Computed values

Experiment gives unstrained TiO2 (anatase, I41/amd) a band gap of 3.2 eV. Within HSE06, anatase titania (+0.75% strain applied along the [100] axis) is found to have a calculated VBM–CBM gap of 3.61 eV.
Al₂Co₃V (P4/mmm, No. 123) (+2.4% strain applied along the [001] axis) was studied in HSE06, where its calculated VBM–CBM gap equals 0.00 eV.
ZnCdS₂ (R3m, No. 160) ([0001]–[11-20] shear strain: +4.5%) was studied in HISS, where its calculated VBM–CBM gap equals 2.89 eV.
Within MS0, Al₂AgMgSr (Imm2, No. 44) is found to have a calculated VBM–CBM gap of 0.00 eV.
Au₂RbCs₃AsP (Pm, No. 6) (lattice fixed to that of Cs₃KAu₂AsP) was studied in OFR2, where its calculated VBM–CBM gap equals 0.80 eV.
Within r²SCAN+rVV10, Sr₂SBr₂ (R-3m, No. 166) is found to have a calculated VBM–CBM gap of 3.95 eV.
Within r2SCAN, TiZr₂Mg₃N₆ (C2/m, No. 12) is found to have a calculated VBM–CBM gap of 1.12 eV.
Within PBEsol, γ-CuTi-type AgTi (+0.8% strain applied along the [110] axis) is found to have a calculated VBM–CBM gap of 0.00 eV.
Cs2ZrBr5I (I4mm) was studied in GW (G0W0@PBE), where its calculated VBM–CBM gap equals 4.46 eV.
YLuPBiO₈ (I-4m2, No. 119) was studied in HISS, where its calculated VBM–CBM gap equals 3.82 eV.
Within PBEsol0, Fe₂PbI₆ (C2/m, No. 12) is found to have a calculated VBM–CBM gap of 3.48 eV.
V₂CoS₆ (C2/m, No. 12) was studied in rVV10, where its calculated VBM–CBM gap equals 0.00 eV.